Simulation summary

Rb2CsNbO4 (I-42m) by SevenNet-0 (machine-learned potential) => average volume per atom 25.7 Å^3/atom
YPt2Ge2 (I4/mmm) by DFT-PBEsol => lowest ω_opt(Γ) (< 0 if imaginary) -38.49 cm⁻¹
Zr4Cu3PdAl4 (P2/m) by DFT-PBEsol => heat of formation -0.50 eV atom⁻¹
CaSnO2 (Pmmn) by DFT-r2SCAN => hole effective mass (harmonic mean over directions) 0.750 m0
CdHgZn2Se4 (P-42m), [110]–[001] shear strain: +4.5% by MS-B86bl => calculated E_g (direct) 0.536 eV
LuTaN2O (Ima2), same cell size and shape as LaTaN2O by DFT-PBEsol => nearest-neighbor distance averaged over all atoms 2.077 Å, mean distance d_avg of the 5 nearest atoms from the Lu site 2.364 Å
TiGeO4 (I-4m2), m/n superlattice, m = 1, n = 1 by DFT-PBEsol => calculated bandgap 2.48 eV
Sc2AlN3 (P-3m1) by sX-LDA => calculated bandgap 1.21 eV
InGaAl2N4 (R-3m), (0001) biaxial strain, ε_∥ = +2%, ε_⊥ = 0 by RS-DDH => calculated E_g (direct) 3.438 eV
LaTi2Ga4 (I4/mmm) by PBEsol+DMFT => calculated bandgap 0.00 eV
Cu2GeSe2Te (Imm2) by DFT-PBEsol => average volume per atom 22.7 Å^3/atom
SrCaAu2Zn (Imm2), uniaxial [001] strain of +2% by DFT-HSE06 => calculated bandgap 0.00 eV
FrGaO2 (I-42d) by PET-MAD-S 1.6+D3(BJ) (machine-learned potential) => lowest ω_opt(Γ) (< 0 if imaginary) -52.76 cm⁻¹
Li2AgInCl6 (R3) by DFT-PBEsol => hole effective mass (harmonic mean over directions) 2.163 m0, VRH shear modulus G 10.25 GPa, modulus of elasticity (Hill average) 27.82 GPa, stiffness matrix element C11 48.87 GPa, stiffness matrix element C12 26.42 GPa
M-type LuTaO4 (C2/c) by r2SCAN+SOC => average volume per atom 11.8 Å^3/atom; vs measured: LuTaO4 (P2/c): volume 11.92 Å³/atom (diffraction)
Lu2Se3 (R-3c) by DD-r2SCANH+SOC => calculated bandgap 3.08 eV
Li2GeTe3 (Imm2) by DFT-HSE06 => calculated E_g (direct) 0.721 eV
Mg5Gd (P2/m) by DFT-r2SCAN (remark: doubtful: it relaxed to a cell whose proportions differ from the given one's by over 8%) => net magnetic moment μ 1.34 μB per atom
ordered InAs0.75P0.25 (Cm) by PET-MAD-S 1.6 (machine-learned potential) => heat of formation -0.37 eV atom⁻¹
KMgAsCl6 (P312) by DFT-r2SCAN => calculated bandgap 3.85 eV
HfTiAgCu (P4mm) by MS2 => DOS within ~0.2 eV of E_F 0.577 states/eV per atom, mean Fermi velocity ⟨v_F⟩ 3.970 10⁵ m/s
LiPr2Se3H (Immm) by MACE-MPA-0 (machine-learned potential) => average volume per atom 21.6 Å^3/atom
ZnGa3Si4 (Imm2) by DFT-r2SCAN => calculated bandgap 0.00 eV
Rb2PbCd2Te4 (C2/m) by PET-MAD-S 1.6 (machine-learned potential) => VRH shear modulus G 10.93 GPa, modulus of elasticity (Hill average) 27.59 GPa, VRH Poisson's ratio 0.263, isotropic aggregate V_P 2.482 km s⁻¹, aggregate shear-wave velocity V_S 1.408 km s⁻¹, Θ_D (elastic) 139.5 K
MgTiPdIn (P4mm), same cell size and shape as MgTiCuIn by DFT (LDA) => DOS within ~0.2 eV of E_F 0.918 states/eV per atom, mean Fermi velocity ⟨v_F⟩ 2.780 10⁵ m/s
TiIr2Ga (I4/mmm) by DFT-r2SCAN => bulk resistivity at room temperature 16.2 μΩ-cm
ordered ZnS0.75Te0.25 (R3m), ε = -4.5% along [0001], all other strain components zero by vdW-DF3-opt2 => calculated bandgap 0.42 eV
CuPtAgAl (F-43m) by DFT-HSE06 => average volume per atom 14.8 Å^3/atom
KCd2InTe4 (I-42m) by r2SCAN+D3(BJ)-ATM => average volume per atom 38.2 Å^3/atom
Ga2Al2N3As (Cmm2) by DFT-PBEsol => Θ_D (elastic) 547.0 K
chalcopyrite-type BeSiP2 by PBEsol on HSE06 bands + SOC => direction-averaged μ_e at 300 K 563.1 cm² V⁻¹ s⁻¹, basal-plane component of the electron mobility tensor at 300 K 570.7 cm² V⁻¹ s⁻¹, c-axis electron mobility at 300 K 548.0 cm² V⁻¹ s⁻¹, isotropically averaged hole mobility (T = 300 K) 302.1 cm² V⁻¹ s⁻¹, hole mobility perpendicular to the c axis at 300 K 303.3 cm² V⁻¹ s⁻¹, hole mobility parallel to c at T = 300 K 299.6 cm² V⁻¹ s⁻¹
YIrGa5 (P4/mmm) by DFT-HSE06 => bulk elastic modulus 98 GPa